formula & symmetry & system & functional & remark & calculated bandgap [eV] & expt. \\
\hline
tetragonal SrCa$_2$NP & P4/mmm, tetragonal & - & r2SCAN & - & 0.73 & - \\
hexagonal Sc$_2$SbBi & P6$_3$/mmc, hexagonal & under 4 GPa pressure & r2SCAN & - & 0.00 & - \\
cubic Sn$_3$P$_4$ & P-43m, cubic & - & PBEsol & - & 0.61 & - \\
PtCoO$_2$ delafossite & - & - & AM05 & - & 0.00 & band gap = 0 eV (delafossite 3R, metallic, no gap) \\
trigonal Sr$_3$Ag$_2$Mg$_2$P$_4$ & P-3m1, trigonal & -1% (10-10) biaxial strain & PBEsol & doubtful: the gap is so narrow that the bands may be crossed or inverted & 0.11 & - \\
triclinic Au$_2$ZnGeTe$_2$Se$_2$ & P1, triclinic & - & HSE06 & - & 1.81 & - \\
rutile ruthenia & - & +1.5% [100] uniaxial strain & r²SCAN+SOC & - & 0.00 & unstrained RuO2 (rutile, P42/mnm): band gap = 0 eV (metallic, no gap) \\
tetragonal Sr$_4$Ag$_2$N & I4/mmm, tetragonal & - & mTASK & - & 0.00 & - \\
Ga3AlPSb3 & Amm2 & on the lattice of Ga3AlPAs3 & PBEsol & doubtful: the gap is so narrow that the bands may be crossed or inverted & 0.05 & - \\
NaLi2BiI6 & R3 & +1.5% biaxial strain in the (0001) plane & DD-RSH-CAM+SOC & - & 2.90 & - \\
SrLaInSn & F-43m & - & HSE06 & - & 0.00 & - \\
monoclinic AsBi$_3$P$_2$ & Cm, monoclinic & - & HSE06+D3(BJ) & - & 0.29 & - \\
rhombohedral sodium bismuth disulfide & R-3m, rhombohedral & - & PBEsol+U & - & 1.39 & NaBiS2 (alloy, Fm-3m): band gap = 1.4 eV (nanostructure, optical absorption) \\
monoclinic Cs$_4$Pt$_2$S$_2$TeSe & Cm, monoclinic & under 8 GPa pressure & PBEsol & - & 0.92 & - \\
tetragonal Ga$_7$PBi$_6$ & I-4m2, tetragonal & - & HISS & - & 0.00 & - \\
monoclinic Ba$_6$SSe$_3$Te$_2$ & C2/m, monoclinic & - & evGW0@r²SCAN & - & 3.02 & - \\